Formula  Symmetry  System  lab value  Method  Result
rhombohedral NaInF₄  #166  -  -  PBEsol  ρ_calc 4.627 g/cm^3; average distance from each atom to its closest neighbor 2.174 Å; lattice constant a 3.818 Å; In-site bond length averaged over the 8 nearest neighbours 2.206 Å
rhombohedral LiBiTe₂  #160  -  -  PBE  ρ_calc 5.026 g/cm^3; average distance from each atom to its closest neighbor 2.866 Å; lattice constant a 5.117 Å; unit-cell parameter c 20.59 Å; Bi-site bond length averaged over the 4 nearest neighbours 3.011 Å
monoclinic In₇P₅As₂  #5  C2 ordering, 52% unlike pairs  -  r2SCAN  ρ_calc 4.962 g/cm^3; average distance from each atom to its closest neighbor 2.570 Å; lattice constant a 13.33 Å; b 5.964 Å; unit-cell parameter c 9.427 Å; lattice parameter β (conventional cell) 98.14 °
tetragonal ordered AuCl₀.₇₅Br₀.₂₅  #123  -  -  PBEsol  ρ_calc 10.57 g/cm^3; average distance from each atom to its closest neighbor 2.879 Å; lattice constant a 3.432 Å; unit-cell parameter c 13.00 Å; mean first-shell distance at the Au site 3.060 Å
Fe2Au3  I4/mmm  -  -  PBE  ρ_calc 14.80 g/cm^3; average distance from each atom to its closest neighbor 2.744 Å; lattice constant a 2.825 Å; unit-cell parameter c 19.76 Å; Au-site bond length averaged over the 12 nearest neighbours 2.842 Å
rhombohedral TiWCB  #160  -  -  PBEsol  ρ_calc 10.10 g/cm^3; average distance from each atom to its closest neighbor 2.174 Å; lattice constant a 3.080 Å; unit-cell parameter c 15.28 Å; B-site bond length averaged over the 6 nearest neighbours 2.209 Å
TiBi  Fm-3m  -  -  PBEsol  ρ_calc 9.300 g/cm^3; average distance from each atom to its closest neighbor 2.841 Å; lattice constant a 5.682 Å; Ti-site bond length averaged over the 6 nearest neighbours 2.841 Å
Hf3ZrSe8  P-42m  -  -  PBEsol  ρ_calc 7.568 g/cm^3; average distance from each atom to its closest neighbor 2.644 Å; lattice constant a 6.474 Å; unit-cell parameter c 6.588 Å; Se-site bond length averaged over the 2 nearest neighbours 2.682 Å
tetragonal ordered GaP₀.₇₅As₀.₂₅  #121  -  -  r2SCAN  ρ_calc 4.456 g/cm^3; average distance from each atom to its closest neighbor 2.370 Å; lattice constant a 5.502 Å; unit-cell parameter c 11.00 Å; Ga-site bond length averaged over the 4 nearest neighbours 2.382 Å
Nb2MnCo3  P63/mmc  -  -  PBEsol  ρ_calc 9.313 g/cm^3; average distance from each atom to its closest neighbor 2.482 Å; lattice constant a 4.748 Å; unit-cell parameter c 7.627 Å; Mn-site bond length averaged over the 6 nearest neighbours 2.360 Å
2H-WSe₂  -  -  density = 9 g/cm³ (hexagonal), a = 3.29, c = 12.97 Å (diffraction)  rVV10  ρ_calc 8.791 g/cm^3; average distance from each atom to its closest neighbor 2.580 Å; lattice constant a 3.360 Å; unit-cell parameter c 13.21 Å; Se-site bond length averaged over the 3 nearest neighbours 2.580 Å
orthorhombic NbMo  #65  -  -  r2SCAN  ρ_calc 9.409 g/cm^3; average distance from each atom to its closest neighbor 2.768 Å; lattice constant a 3.220 Å; b 4.597 Å; unit-cell parameter c 4.504 Å; minimum pair distance r_min around Mo sites 2.768 Å
trigonal NbPt₂Se₆  #164  -  -  rev-vdW-DF2  ρ_calc 8.167 g/cm^3; average distance from each atom to its closest neighbor 2.560 Å; lattice constant a 3.678 Å; unit-cell parameter c 16.61 Å; Nb-site bond length averaged over the 6 nearest neighbours 2.650 Å
Cu2PbTiO4  I-4m2  -  -  PBE  ρ_calc 6.993 g/cm^3; average distance from each atom to its closest neighbor 2.103 Å; lattice constant a 4.143 Å; unit-cell parameter c 12.35 Å; Cu-site bond length averaged over the 4 nearest neighbours 2.213 Å
tetragonal Al₃NAs₂  #119  -  -  PBEsol  ρ_calc 3.827 g/cm^3; average distance from each atom to its closest neighbor 2.213 Å; lattice constant a 3.741 Å; unit-cell parameter c 15.18 Å; N-site bond length averaged over the 4 nearest neighbours 2.032 Å
Cu3Au-type Pt₃Pb  -  -  a = 4.05 Å (AuCu3 I type (L1_2))  PBE  ρ_calc 18.68 g/cm^3; average distance from each atom to its closest neighbor 2.920 Å; lattice constant a 4.130 Å; Pb-site bond length averaged over the 12 nearest neighbours 2.920 Å